Pb4HgSSe4 (space group R3m) by DFT-HSE06 (remark: without LO-TO splitting) → maximum zone-center phonon frequency (no LO-TO splitting) 222 cm⁻¹
BiPb2Sr (space group P4/mmm), -0.8% biaxial strain in the (110) plane by DFT-r2SCAN (remark: without LO-TO splitting) → maximum zone-center phonon frequency (no LO-TO splitting) 126 cm⁻¹
S3SeTaW (space group P3m1) by r2SCAN+D3(BJ) (remark: without LO-TO splitting) → maximum zone-center phonon frequency (no LO-TO splitting) 421 cm⁻¹
CoIr3Ti2 (space group R-3m) by DFT-HSE06 (remark: doubtful: the cells may be in different spin or electronic states, so their differences needn't come from the stated change; without LO-TO splitting) → maximum zone-center phonon frequency (no LO-TO splitting) 328 cm⁻¹
SSeSn4Te2 (space group R-3m) by DFT-PBEsol (remark: without LO-TO splitting) → maximum zone-center phonon frequency (no LO-TO splitting) 190 cm⁻¹
CoO8S2Sr (space group C2/m) by DFT-HSE06 (remark: without LO-TO splitting) → maximum zone-center phonon frequency (no LO-TO splitting) 1258 cm⁻¹
AuSr2 (space group Pnnm), +2.4% biaxial strain in the (010) plane, other dimensions held by DFT-PBEsol (remark: without LO-TO splitting) → maximum zone-center phonon frequency (no LO-TO splitting) 123 cm⁻¹
CCoN2 (space group P63/mmc) by DFT-r2SCAN (remark: without LO-TO splitting) → maximum zone-center phonon frequency (no LO-TO splitting) 1990 cm⁻¹
Cu3In4 (space group Cmmm) by PET-OMAD-S (machine-learned potential) (remark: without LO-TO splitting) → maximum zone-center phonon frequency (no LO-TO splitting) 174 cm⁻¹
CdLaMgZn2 (space group I-4m2) by DFT-PBEsol (remark: without LO-TO splitting) → maximum zone-center phonon frequency (no LO-TO splitting) 230 cm⁻¹
HfPdAgAl (space group F-43m) by SevenNet-0 (machine-learned potential) (remark: without LO-TO splitting) → maximum zone-center phonon frequency (no LO-TO splitting) 225 cm⁻¹
IrPdSi2 (space group Pmn21) by DFT-PBEsol (remark: without LO-TO splitting) → maximum zone-center phonon frequency (no LO-TO splitting) 428 cm⁻¹
Cd3HgS4 (space group Cmmm), on the lattice of Mg3HgS4 by DFT-r2SCAN (remark: without LO-TO splitting) → maximum zone-center phonon frequency (no LO-TO splitting) 311 cm⁻¹
AlCuSTe (space group I212121) by PET-OMAD-S (machine-learned potential) (remark: without LO-TO splitting) → maximum zone-center phonon frequency (no LO-TO splitting) 381 cm⁻¹
AlCuSe4Si (space group I-4) by DFT-PBEsol (remark: without LO-TO splitting) → maximum zone-center phonon frequency (no LO-TO splitting) 413 cm⁻¹
Al2CO (space group I-42d) by DFT-PBEsol (remark: without LO-TO splitting) → maximum zone-center phonon frequency (no LO-TO splitting) 804 cm⁻¹
Bi2Mg6N (space group Fm-3m) by DFT-PBEsol (remark: without LO-TO splitting) → maximum zone-center phonon frequency (no LO-TO splitting) 395 cm⁻¹
NiTe (space group R-3m), -1% uniaxial strain along [1-100] by rVV10 (remark: without LO-TO splitting) → maximum zone-center phonon frequency (no LO-TO splitting) 228 cm⁻¹
Ge8PbSi3 (space group P3m1) by optB88-vdW (remark: without LO-TO splitting) → maximum zone-center phonon frequency (no LO-TO splitting) 369 cm⁻¹
In2MgO6Zn2 (space group R3m) by DFT-PBEsol (remark: without LO-TO splitting) → maximum zone-center phonon frequency (no LO-TO splitting) 677 cm⁻¹
GeLa2Zn3 (space group Pmm2) by DFT-PBEsol (remark: without LO-TO splitting) → maximum zone-center phonon frequency (no LO-TO splitting) 209 cm⁻¹
SSeW (space group P-6m2), +3.6% shear strain between [1-100] and [0001] by GFN1-xTB (tight binding) (remark: doubtful: it relaxed to a cell whose proportions differ from the given one's by over 8%; without LO-TO splitting) → maximum zone-center phonon frequency (no LO-TO splitting) 438 cm⁻¹ [observed: SSeW (Janus 2H-type monolayer, P3m1): highest zone-centre phonon 420 cm⁻¹ (monolayer, 298 K, Raman)]
NbS12Y6 (space group R-3) by DFT-PBEsol (remark: without LO-TO splitting) → maximum zone-center phonon frequency (no LO-TO splitting) 394 cm⁻¹
AuNb5 (space group P4/mmm) by DFT-r2SCAN (remark: without LO-TO splitting) → maximum zone-center phonon frequency (no LO-TO splitting) 222 cm⁻¹
Be2Hg2Te7Zn3 (space group R3m) by DFT-HSE06 (remark: without LO-TO splitting) → maximum zone-center phonon frequency (no LO-TO splitting) 478 cm⁻¹
CsCl-type RhIn (space group Pm-3m), +1.6% biaxial strain in the (110) plane, other dimensions held by DFT-HSE06 (remark: without LO-TO splitting) → maximum zone-center phonon frequency (no LO-TO splitting) 167 cm⁻¹
C2INO (space group P-1), at 2 GPa by rVV10 (remark: without LO-TO splitting) → maximum zone-center phonon frequency (no LO-TO splitting) 2187 cm⁻¹
γ-O2Te by DFT-PBEsol (remark: without LO-TO splitting) → maximum zone-center phonon frequency (no LO-TO splitting) 776 cm⁻¹ [observed: O2Te (P41212): highest zone-centre phonon 786 cm⁻¹ (at 85 K, by Raman scattering, on a single crystal)]
GeS2 (space group I-42d) by DFT-HSE06 (remark: without LO-TO splitting) → maximum zone-center phonon frequency (no LO-TO splitting) 411 cm⁻¹
Ag3BiSe4 (space group C2/m) by SevenNet-0 (machine-learned potential) (remark: without LO-TO splitting) → maximum zone-center phonon frequency (no LO-TO splitting) 153 cm⁻¹
elpasolite-type AlCs2F6Na, +2% biaxial strain in the (001) plane, other dimensions held by DFT-HSE06 (remark: without LO-TO splitting) → maximum zone-center phonon frequency (no LO-TO splitting) 516 cm⁻¹
Ag3CaGa2 (space group Cmmm), +2% biaxial strain in the (001) plane, other dimensions held by MACE-MPA-0 (machine-learned potential) (remark: without LO-TO splitting) → maximum zone-center phonon frequency (no LO-TO splitting) 167 cm⁻¹